1. MoSSe₃W (Pmn2₁, #31), ε_biax = -0.5% in the (010) plane: PBE+D3(BJ) cell length a 3.228 angstrom, b 12.65 angstrom, c lattice constant 5.586 angstrom, calculated density 7.990 g/cc, mean nearest-neighbour (NN) spacing 2.484 angstrom, minimum first-shell coordination distance d_min of W 2.523 angstrom
2. rutile O₂Ti (P4₂/mnm, #136), ε_biax = +3% in the (001) plane: PBE cell length a 4.785 angstrom, c lattice constant 2.917 angstrom, calculated density 3.970 g/cc, mean nearest-neighbour (NN) spacing 1.955 angstrom, minimum first-shell coordination distance d_min of O 1.955 angstrom, d_max from O to its first coordination shell 2.082 angstrom; vs observed: unstrained O2Ti (rutile, P42/mnm): a = 4.593 Å, density 4.24 g/cm³
3. MoTe₂, two-dimensional (2D) nanosheet: PBE cell length a 3.553 angstrom, mean nearest-neighbour (NN) spacing 2.735 angstrom, separation of the outermost nuclei along the surface normal 3.619 angstrom
4. Ge₃Si₅Sn₄ (Cm, #8), under an applied pressure of 4 GPa: PBEsol cell length a 9.917 angstrom, b 4.074 angstrom, c lattice constant 15.70 angstrom, calculated density 4.597 g/cc, mean nearest-neighbour (NN) spacing 2.424 angstrom, minimum first-shell coordination distance d_min of Si 2.369 angstrom
5. Ni (Fm-3m): PBEsol cell length a 3.466 angstrom, calculated density 9.366 g/cc, mean nearest-neighbour (NN) spacing 2.451 angstrom; vs observed: a = 3.52 Å (cubic, 300 K), density 8906 kg/m³ (293 K)
6. CoNiSi4 (C2/m), -1.5% biaxial strain in the (001) plane: PBEsol cell length a 12.31 angstrom, b 3.712 angstrom, c lattice constant 6.622 angstrom, calculated density 5.111 g/cc, mean nearest-neighbour (NN) spacing 2.281 angstrom, minimum first-shell coordination distance d_min of Si 2.276 angstrom
7. Sn4SSeTe2 (Pm), -0.8% biaxial strain in the (001) plane: r²SCAN cell length a 6.446 angstrom, b 4.158 angstrom, c lattice constant 9.048 angstrom, calculated density 5.759 g/cc, mean nearest-neighbour (NN) spacing 2.768 angstrom, minimum first-shell coordination distance d_min of Te 2.944 angstrom
8. CO₆Sn₂ (C222, #21): PBE cell length a 5.471 angstrom, b 9.140 angstrom, c lattice constant 6.071 angstrom, calculated density 3.779 g/cc, mean nearest-neighbour (NN) spacing 1.643 angstrom
9. Mn₄Ni₃Pd (Im-3m, #229), ε_biax = +1% in the (111) plane: LDA cell length a 5.746 angstrom, calculated density 8.794 g/cc, mean nearest-neighbour (NN) spacing 2.463 angstrom, minimum first-shell coordination distance d_min of Ni 2.463 angstrom, d_max from Ni to its first coordination shell 2.496 angstrom, lattice strain perpendicular to the (111) planes -0.495 %
10. Mo₅N₈W₃ (P-3m1, #164), -1% strain applied along the [1-100] axis: r²SCAN cell length a 2.830 angstrom, c lattice constant 23.02 angstrom, calculated density 11.82 g/cc, mean nearest-neighbour (NN) spacing 2.149 angstrom, minimum first-shell coordination distance d_min of W 2.118 angstrom, d_max from W to its first coordination shell 2.243 angstrom
11. GeO₃Sn (Amm2, #38), under an applied pressure of 2.5 GPa: PBE cell length a 3.979 angstrom, b 5.785 angstrom, c lattice constant 5.852 angstrom, calculated density 5.901 g/cc, mean nearest-neighbour (NN) spacing 1.976 angstrom, minimum first-shell coordination distance d_min of Sn 2.003 angstrom
12. HfNi₂Si₂ (I4/mmm, #139): PBE cell length a 3.753 angstrom, c lattice constant 9.688 angstrom, calculated density 8.570 g/cc, mean nearest-neighbour (NN) spacing 2.391 angstrom
13. Cl₉Gd₂Rb₃ (P-3m1, #164): PBE+U cell length a 7.573 angstrom, c lattice constant 9.616 angstrom
14. NiGa4 (I4/mmm): PBEsol cell length a 3.882 angstrom, c lattice constant 10.93 angstrom, calculated density 6.809 g/cc, mean nearest-neighbour (NN) spacing 2.416 angstrom
15. CoFeSn₂ (P6/mmm, #191), ε_biax = +1.2% in the (0001) plane: PBE cell length a 5.349 angstrom, c lattice constant 8.663 angstrom, calculated density 8.172 g/cc, mean nearest-neighbour (NN) spacing 2.633 angstrom, minimum first-shell coordination distance d_min of Fe 2.675 angstrom, d_max from Fe to its first coordination shell 2.717 angstrom
16. Mo₃S₈Ta (Imm2, #44): r2SCAN+D3(BJ) cell length a 3.214 angstrom, b 24.39 angstrom, c lattice constant 5.569 angstrom, calculated density 5.517 g/cc, mean nearest-neighbour (NN) spacing 2.411 angstrom, minimum first-shell coordination distance d_min of Ta 2.430 angstrom
17. CdSSeZn (Pmc2₁, #26): PBEsol cell length a 3.994 angstrom, b 7.043 angstrom, c lattice constant 6.668 angstrom, calculated density 5.114 g/cc, mean nearest-neighbour (NN) spacing 2.418 angstrom, minimum first-shell coordination distance d_min of Cd 2.526 angstrom
18. CdI2-type FeBr2 (P-3m1), -2% uniaxial strain along [11-20]: rev-vdW-DF2 cell length a 3.670 angstrom, c lattice constant 6.247 angstrom, calculated density 4.979 g/cc, mean nearest-neighbour (NN) spacing 2.589 angstrom, minimum first-shell coordination distance d_min of Fe 2.589 angstrom, d_max from Fe to its first coordination shell 2.610 angstrom; vs observed: unstrained FeBr2 (P-3m1): a = 3.776, c = 6.227 Å (293 K, diffraction), density 4.6 g/cm³
19. B2NP (P-4m2): PBE cell length a 2.906 angstrom, c lattice constant 4.154 angstrom, calculated density 3.154 g/cc, mean nearest-neighbour (NN) spacing 1.740 angstrom
20. Fe2PtNi (Pmmm): PBEsol cell length a 2.615 angstrom, b 3.612 angstrom, c lattice constant 5.151 angstrom, calculated density 12.47 g/cc, mean nearest-neighbour (NN) spacing 2.482 angstrom, minimum first-shell coordination distance d_min of Pt 2.575 angstrom
21. monoclinic WO3 (P21/c), -1% uniaxial strain along [010]: PBEsol cell length a 7.586 angstrom, b 7.423 angstrom, c lattice constant 7.718 angstrom, calculated density 7.087 g/cc, mean nearest-neighbour (NN) spacing 1.811 angstrom, minimum first-shell coordination distance d_min of W 1.786 angstrom; vs observed: WO3 (monoclinic, P21/c): a = 7.297, b = 7.528, c = 7.68 Å (powder, P21/n setting, XRD Rietveld refinement, on the paper's own axes); unstrained WO3 (P21/c): density 7.16 g/cm³ (specific gravity)
22. Au₆CdSe₆Zr (R3, #146): PBEsol cell length a 7.712 angstrom, c lattice constant 19.76 angstrom, calculated density 9.098 g/cc, mean nearest-neighbour (NN) spacing 2.515 angstrom, minimum first-shell coordination distance d_min of Zr 2.616 angstrom, d_max from Zr to its first coordination shell 3.019 angstrom
23. Ga₃O₇P (R3m, #160), ε_biax = +3% in the (0001) plane: PBE cell length a 8.265 angstrom, c lattice constant 6.650 angstrom, calculated density 4.458 g/cc, mean nearest-neighbour (NN) spacing 1.749 angstrom, minimum first-shell coordination distance d_min of O 1.534 angstrom, d_max from O to its first coordination shell 1.939 angstrom; vs observed: unstrained Ga3O7P (R3m): a = 7.897, c = 6.757 Å (293 K, diffraction), density 4.807 g/cm³ (single crystal, 293 K, X-ray density, single-crystal XRD)
24. BiCrO3 (R32), -2% uniaxial strain along [0001]: PBEsol cell length a 5.643 angstrom, c lattice constant 13.65 angstrom, calculated density 8.178 g/cc, mean nearest-neighbour (NN) spacing 2.064 angstrom, minimum first-shell coordination distance d_min of Bi 2.269 angstrom, d_max from Bi to its first coordination shell 2.469 angstrom; vs observed: unstrained BiCrO3 (perovskite, C2/c): density 8.715 g/cm³ (from unit-cell volume)